{"compound": "Al0.7Y0.3O0.91N0.39/4H-SiC heterojunction", "method": "r²SCAN", "remark": "a learned potential made the glass", "insulator density [g/cc]": 3.73, "ion-clamped dielectric constant of the insulator": 3.60}
{"compound": "copper tantalum oxide (CuTaO3)", "space_group": "C2/m", "method": "r²SCAN+U", "calculated density [g/cc]": 7.06, "formation energy ΔE_cp relative to the most competing phases [meV/atom]": 29}
{"compound": "P63/mmc V2AlC(0001) on P63/m Si3N4(10-10), fit 2", "method": "r²SCAN+rVV10", "remark": "this method failed a lab check: work of separation", "work of separation (WoS) [J m-2]": 4.05}
{"compound": "ZnGa2O4(111) (Fd-3m)/Zn2SnO4(011) (Imma) [spinel (111)], lattice match 2", "method": "r²SCAN+rVV10", "work of separation (WoS) [J m-2]": 2.02, "shortest nearest-neighbor distance across the interface [Å]": 1.79, "interfacial dipole energy [eV]": -1.17}
{"compound": "LaRhSiO", "space_group": "P4/nmm", "method": "r²SCAN", "bulk elastic modulus [GPa]": 99}
{"compound": "AgI(110) (F-43m) grown on HfSiO4(100) (I41/amd), lattice match 2", "method": "r²SCAN+rVV10 with HSE06 band edges", "valence band lineup (AgI measured from HfSiO4) [eV]": 3.26, "conduction band lineup (AgI measured from HfSiO4) [eV]": -1.76}
{"compound": "WC(10-10) (P-6m2)/ThP(100) (Fm-3m)", "method": "r²SCAN+rVV10", "work of separation (WoS) [J m-2]": 2.65, "shortest nearest-neighbor distance across the interface [Å]": 2.67, "Φ(WC) − Φ(ThP) [eV]": 2.47}
{"compound": "MgSe/In0.625Al0.375P on AlAs0.625Sb0.375(110)", "method": "HSE06+SOC", "remark": "this method failed a lab check: barrier for electrons", "conduction band lineup (In0.625Al0.375P measured from MgSe) [eV]": -0.305}
{"compound": "F-43m GaAs(110) on Fd-3m Ge(110), fit 2", "method": "r²SCAN+rVV10 with HSE06 band edges", "valence band lineup (GaAs measured from Ge) [eV]": -0.605, "conduction band lineup (GaAs measured from Ge) [eV]": 0.0300, "experiment": "the interface of GaAs with Ge: conduction band offset = 0.15 eV (in size, 298 K, current-voltage); the interface of Ge with GaAs: valence band offset = 0.49 eV (Ge's edge is the higher, 300 K)"}
{"compound": "Im-3m Fe(100) on Fm-3m CaS(100)", "method": "r²SCAN+rVV10 with HSE06 band edges", "remark": "this method failed a lab check: a barrier's change between two metals on one substrate", "electron injection barrier [eV]": 0.450, "hole injection barrier [eV]": 2.95}
{"compound": "SiO2(001) (I-42d) grown on BaS3(001) (P-421m)", "method": "r²SCAN+rVV10 with HSE06 band edges", "valence band lineup (SiO2 measured from BaS3) [eV]": -3.78, "conduction band lineup (SiO2 measured from BaS3) [eV]": 1.60}
{"compound": "Pt(110) (Fm-3m) on an AlP(110) (F-43m) substrate", "method": "r²SCAN+rVV10 with HSE06 band edges", "remark": "this method failed a lab check: a barrier's change between two metals on one substrate", "electron injection barrier [eV]": 0.840, "hole injection barrier [eV]": 1.43}
{"compound": "monolayer arsenene on Tl(0001)", "method": "r²SCAN+rVV10", "rigid work of separation [J m-2]": 0.487, "out-of-plane spacing between the 2D layer and the electrode [Å]": 2.89, "contact work function [eV]": 3.67, "E_vac(with sheet) − E_vac(without sheet) [eV]": 0.486}
{"compound": "CaSnO3(010) (Pnma)/BeTe(100) (F-43m), lattice match 2", "method": "r²SCAN+rVV10", "work of separation (WoS) [J m-2]": 2.04, "shortest nearest-neighbor distance across the interface [Å]": 1.59, "interfacial dipole energy [eV]": -1.38}
{"compound": "Ni(001)/Y2SiO5(−111) interface", "method": "r²SCAN+rVV10", "vertical distance across the interface [Å]": 1.71}
{"compound": "zirconium beryllium boride (Zr3BeB5)", "space_group": "P-62m", "method": "r²SCAN", "calculated density [g/cc]": 5.80, "formation energy ΔE_cp relative to the most competing phases [meV/atom]": 20, "cohesive energy per atom [eV atom⁻¹]": 6.68, "total density of states (TDOS) at E_F [per eV per atom]": 0.20}
{"compound": "ThN(100) (Fm-3m)/Ni3B(011) (Pnma)", "method": "r²SCAN+rVV10", "work of separation (WoS) [J m-2]": 3.51, "shortest nearest-neighbor distance across the interface [Å]": 1.87, "Φ(ThN) − Φ(Ni3B) [eV]": -2.45}
{"compound": "TbZn(110) (Pm-3m) on a MgO(100) (Fm-3m) substrate", "method": "r²SCAN+rVV10 with HSE06 band edges", "remark": "this method failed a lab check: a barrier's change between two metals on one substrate; 4f levels left out", "electron injection barrier [eV]": 2.12, "hole injection barrier [eV]": 4.57}
{"compound": "Zn0.375Cd0.625Se/MgSe0.75Te0.25 on InP(001)", "method": "HSE06+SOC", "conduction band lineup (MgSe0.75Te0.25 measured from Zn0.375Cd0.625Se) [eV]": 1.07, "valence band lineup (Zn0.375Cd0.625Se measured from MgSe0.75Te0.25) [eV]": 0.144, "theoretical band gap E_g of Zn0.375Cd0.625Se [eV]": 1.62, "theoretical band gap E_g of MgSe0.75Te0.25 [eV]": 2.84}
{"compound": "Au(111) (Fm-3m)/CaO(100) (Fm-3m)", "method": "r²SCAN+rVV10", "shortest nearest-neighbor distance across the interface [Å]": 3.06, "interfacial dipole energy [eV]": 1.63}
{"compound": "Hf3Pt gate on ZrO2", "method": "r²SCAN", "remark": "a learned potential made the glass; this method failed a lab check: effective work function on HfO₂", "eWF [eV]": 3.67}
{"compound": "Cu(110) (Fm-3m)/ZrO2(101) (P42/nmc), lattice match 2", "method": "r²SCAN+rVV10", "remark": "this method failed a lab check: work of separation", "work of separation (WoS) [J m-2]": 1.08}
{"compound": "Hf(0001) on LiYF4(112) (scheelite structure)", "method": "r²SCAN+rVV10", "remark": "this method failed a lab check: a work of adhesion's change between two substrates", "interfacial cleavage energy [J m-2]": 0.910, "work of adhesion (capped at twice the metal surface energy) [J m-2]": 0.911, "contact angle (CA) [deg]": 125}
{"compound": "coesite (SiO2)", "space_group": "C2/c", "method": "HSE06", "theoretical minimum vertical gap between the valence and conduction bands [eV]": 7.90, "experiment": "SiO2 (P42/mnm): optical gap = 8.75 eV (single crystal, 290 K, optical absorption threshold)"}
{"compound": "GaN(10-10) (P63mc)/Ga2O3(01-12) (R-3c), lattice match 3", "method": "r²SCAN+rVV10", "work of separation (WoS) [J m-2]": 1.36, "shortest nearest-neighbor distance across the interface [Å]": 1.91, "interfacial dipole energy [eV]": -0.0249}
{"compound": "Pnma Ba3GeO(010) on Ibam SiS2(010)", "method": "r²SCAN+rVV10", "work of separation (WoS) [J m-2]": 0.374, "shortest nearest-neighbor distance across the interface [Å]": 3.27, "interfacial dipole energy [eV]": -1.54}
{"compound": "Mg2Y2O5/4H-SiC heterojunction", "method": "r²SCAN with hybrid band edges", "remark": "a learned potential made the glass; this method failed a lab check: barrier for electrons", "conduction band lineup (Mg2Y2O5 measured from 4H-SiC) [eV]": 0.00600}
{"compound": "LaAlO3(10-14) (R-3c)/SiGe(110) (F-43m)", "method": "r²SCAN+rVV10", "work of separation (WoS) [J m-2]": 2.06, "shortest nearest-neighbor distance across the interface [Å]": 1.74, "interfacial dipole energy [eV]": -2.60}
{"compound": "TaSi2(0001) (P6422)/AlN(11-20) (P63mc), lattice match 2", "method": "r²SCAN+rVV10", "shortest nearest-neighbor distance across the interface [Å]": 1.83, "interfacial dipole energy [eV]": 0.625}
{"compound": "RbCl(100) (Fm-3m)/Rb2CaH4(001) (I4/mmm)", "method": "r²SCAN+rVV10", "work of separation (WoS) [J m-2]": 0.372, "shortest nearest-neighbor distance across the interface [Å]": 2.98, "interfacial dipole energy [eV]": 0.567}
{"compound": "P-3m1 SnSe2(0001) on Pnma BaI2(001)", "method": "r²SCAN+rVV10", "work of separation (WoS) [J m-2]": 0.239, "shortest nearest-neighbor distance across the interface [Å]": 3.50, "interfacial dipole energy [eV]": 0.00510}
{"compound": "CaO(100) (Fm-3m) grown on Sr3SiO(001) (Pnma)", "method": "r²SCAN+rVV10 with HSE06 band edges", "valence band lineup (CaO measured from Sr3SiO) [eV]": -3.93, "conduction band lineup (CaO measured from Sr3SiO) [eV]": 0.702}